Ca3(PO4)2 (space group P21/c) by r2SCAN → cell volume per atom 15 Å³ per atom; vs experiment: Ca3(PO4)2 (R-3m): volume = 11.42 Å³/atom (diffraction)
Co9Ga8Sb2 (space group I4/mmm) by r2SCAN → cell volume per atom 13 Å³ per atom
PrGaO3 (space group Pnma) by r2SCAN → cell volume per atom 12 Å³ per atom
Nb2TaO6 (space group P2_1/c, #14) by r2SCAN → cell volume per atom 12 Å³ per atom
Zr3Ge2O10 (space group I4_1/a, #88) by r2SCAN → cell volume per atom 11 Å³ per atom
Th2GeSe (space group I4_1/amd, #141) by r²SCAN+rVV10 → cell volume per atom 27 Å³ per atom
Mg6Ca2BaN6 (space group P-31m, #162) by r2SCAN → cell volume per atom 14 Å³ per atom
Sc2BiBa4O6 (space group I4/mmm, #139) by r2SCAN → cell volume per atom 20 Å³ per atom